Simulation summary

## YFeF6 [Fm-3m]
DFT-r2SCAN results
remark: doubtful
hole mass (harmonic mean over directions): 1.371 m_e

## CaSc2Zn9 [C2/m]
MACE-MPA-0 (machine-learned potential) results
shear modulus (Hill average): 37.99 GPa
Young's modulus (Hill average): 96.42 GPa
elastic constant C11: 113.7 GPa
elastic constant C12: 41.76 GPa
elastic constant C13: 46.04 GPa
elastic constant C33: 133.4 GPa

## MoInO4 [P21/c], (001) surface, 7.3 Å film
DFT-r2SCAN results
largest spin moment on one atom: 0.000 μB

## perovskite NaFeF3, (001) facet, film 8.1 angstroms in thickness
DFT-HSE06 results
surface energy: 0.45 J/m²

## Mg2CeSi2 [P4/mmm]
SevenNet-0 (machine-learned potential) results
volume: 20.8 Å³ per atom
measured: volume 20.83 Å³/atom (diffraction)

## Ti4NbGe3 [I4/mcm], (101) surface, 6.8 Å film
DFT-HSE06 results
remark: doubtful: it includes the strain energy of another functional's geometry
surface energy: 1.93 J/m²

## NbZn2Ga [P4/mmm], Ga_Nb (q = 0) defect, pure-element reservoirs, 32-atom supercell
rMS-RPBEl results
remark: doubtful: it includes the strain energy of another functional's geometry
formation energy: 2.41 eV

## Co7Ge3 [C2/m]
DFT-PBEsol results
magnetic moment: 0.39 μB per atom

## BeCdHg6Se8 [P-42m], V_Se (q = 0) defect (next to 1 Cd and 3 Hg), 32-atom supercell
SCAN0 results
calculated widest gap near the Fermi level: 1.979 eV
calculated gap between filled and empty levels: 1.979 eV

## NdFe4Al8 [I4/mmm], V_Al (q = 0) defect (14-fold site), 26-atom supercell
PBEsol+DMFT results
largest lasting moment of a d shell in the paramagnet: 1.154 μB
largest instantaneous moment of a d shell: 2.000 μB

## Cs2VOF5 [I4mm], (100) surface, 9.3 Å film
optPBE-vdW results
remark: doubtful: it includes the strain energy of another functional's geometry
surface energy: 0.25 J/m²

## HfGe2 [C2/c]
SOGGA11 results
density of states within about 0.4 eV of the Fermi level: 0.287 states/eV per atom

## Cu2ZnSnO4 [C2/m], Ga_Zn defect, 1 of 4 replaced
DFT-r2SCAN results
lattice constant a: 11.73 Å
lattice constant b: 3.170 Å
lattice constant c: 5.429 Å
mean distance from the doped site to its 6 nearest neighbours: 2.019 Å
change in volume per atom: 0.307 %

## 1T-NbSe2, Pb_Nb defect, 25% Pb doping
DFT-HSE06 results
density of states within about 0.4 eV of the Fermi level: 0.280 states/eV per atom

## NbW2SnS8 [P3m1], V_S (q = 0) defect (site 1 of 8), 36-atom supercell
DFT-HSE06 results
density of states within about 0.4 eV of the Fermi level: 0.213 states/eV per atom

## ZrVS4 [Pc]
DFT-r2SCAN results
magnetic moment: 0.17 μB per atom